Computed values

ordered Sn0.25Si0.25Ge0.5 (I-42d), +2% uniaxial strain along [001]; PET-MAD-S 1.6 (machine-learned potential); cell volume per atom 24.9 Å³/atom
ScGaB2N4 (P-42m); PBEsol; cell volume per atom 8.9 Å³/atom
ZrSi (Cmcm); PET-OMat-S (machine-learned potential); cell volume per atom 20.8 Å³/atom [measured: volume = 17.49 Å³/atom (diffraction)]
NbMo2Si6 (C2/m); PBE; cell volume per atom 14.0 Å³/atom
Sr2RuO2S2 (Imm2), +1% uniaxial strain along [001]; PBE; cell volume per atom 18.6 Å³/atom
RuCo5Cu (P-6m2); SevenNet-l3i5 (machine-learned potential); cell volume per atom 11.7 Å³/atom
CdI2-type MgBr2 (P-3m1); PET-OMat-S+D3(BJ) (machine-learned potential); cell volume per atom 26.3 Å³/atom
RuPd2NiSi4 (Pm); MACE-MPA-0 (machine-learned potential); cell volume per atom 13.8 Å³/atom